According to DFT (r2SCAN), Ta$_2$Nb$_3$VC$_3$ [P3m1, No. 156] has a DOS within ~0.2 eV of E$_F$ of 0.302 states/eV per atom. At the DFT (LDA) level, Sr$_2$Au$_4$ZnAgAl$_4$ [C2/m, No. 12] shows a calculated E$_g$ of 0.0 eV. At the DFT (r2SCAN) level, Cs₂NaAsCl₆ [Fm-3m, No. 225] shows an E$_{form}$ of -1.7 eV per atom. At the rev-vdW-DF2 level, Sr$_2$CdAgIn$_2$ [Cm, No. 8] shows a DOS within ~0.4 eV of E$_F$ of 0.479 states/eV per atom. According to DFT (r2SCAN), LiTaIrAl [F$\bar{4}$3m, No. 216] (+1.5% (001) biaxial strain) has a static ε$_r$ of 32. As measured, unstrained CuGaS2 (I-42d) has a volume of 18.72 Å³/atom (diffraction). According to DFT (PBEsol), chalcopyrite CuGaS$_2$ (ε_[110] = -1%, uniaxial) has a cell volume per atom of 18 Å3/atom. At the DFT (PBEsol) level, InAsO$_4$ [I4$_1$/amd, No. 141] shows a calculated minimum direct band gap of 1.851 eV. At the PET-OMat-S (machine-learned potential) level, La$_5$Al [Cmmm, No. 65] shows a G$_{Hill}$ of 13.79 GPa, a Young's modulus (Voigt–Reuss–Hill average) of 35.78 GPa, a ν$_H$ of 0.297, a speed of sound (longitudinal, polycrystalline) of 2.808 km/s, an aggregate shear-wave velocity V$_S$ of 1.508 km/s and a θ$_D$^el of 156.4 K. According to BEEF-vdW, BiSAt [P21/m] (+1.5% uniaxial strain along [100]) has a cell volume per atom of 41 Å3/atom. According to RPA@r²SCAN, A15 Nb$_3$Rh has an E$_{form}$ of -0.3 eV per atom. According to optB86b-vdW+SOC, La2FeAlO6 [I4/m] (+3% biaxial strain in the (001) plane) (remark: not the ground state) has a largest single-site spin moment (m$_{max}$) of 3.946 μB and a magnitude of the largest atomic orbital magnetic moment of 0.022 μB. According to SevenNet-0 (machine-learned potential), TiCoIrSn [I$\bar{4}$m2, No. 119] (remark: doubtful: it relaxed to a cell whose proportions differ from the given one's by over 8%) has an E$_{form}$ of -0.5 eV per atom. At the DFT (PBEsol) level, TaNiSb [P6$_3$/mmc, No. 194] shows a ρ$_0$ × λ (∥ c) of 15.14 10⁻¹⁶ Ω m², a ν$_H$ of 0.384, a speed of sound (longitudinal, polycrystalline) of 4.421 km/s, an aggregate shear-wave velocity V$_S$ of 1.921 km/s and a θ$_D$^el of 256.9 K. At the rVV10 level, WMo3S8 [P-6m2] shows a cell volume per atom of 19 Å3/atom. According to r²SCAN+rVV10, Ta$_4$ON [I$\bar{4}$m2, No. 119] has a DOS within ~0.2 eV of E$_F$ of 0.394 states/eV per atom. In experiments on VIr (Cmmm), the volume is 13.67 Å³/atom (diffraction). At the DFT (r2SCAN) level, α-VIr [Cmmm] shows a cell volume per atom of 14 Å3/atom.